Benchmark for C8H6N2O2 (P-1)

Volume: calculated: r2SCAN+rVV10 9.61 Å³/atom | experiment: 10.51 Å³/atom (293 K, diffraction)